Benchmark for creedite (Ca3Al2(SO4)(OH)2F8·2H2O)

Density: calculated: DFT (r2SCAN) 2.75 g/cm³ | lab: 2.738 g/cm³ (creedite, single crystal, calculated from X-ray cell)
Volume: calculated: DFT (r2SCAN) 10.61 Å³/atom | lab: 10.66 Å³/atom (diffraction)